DFT results

Ag5InPO6 (P312); MACE-MPA-0 (machine-learned potential); volume: 13.2 Å³ per atom
BaCu2SnSe4 (Ama2), -2.4% biaxial strain in the (100) plane; PBE; volume: 26.6 Å³ per atom; vs lab value: unstrained BaCu2SnSe4 (Ama2): volume = 26.37 Å³/atom (298 K, diffraction)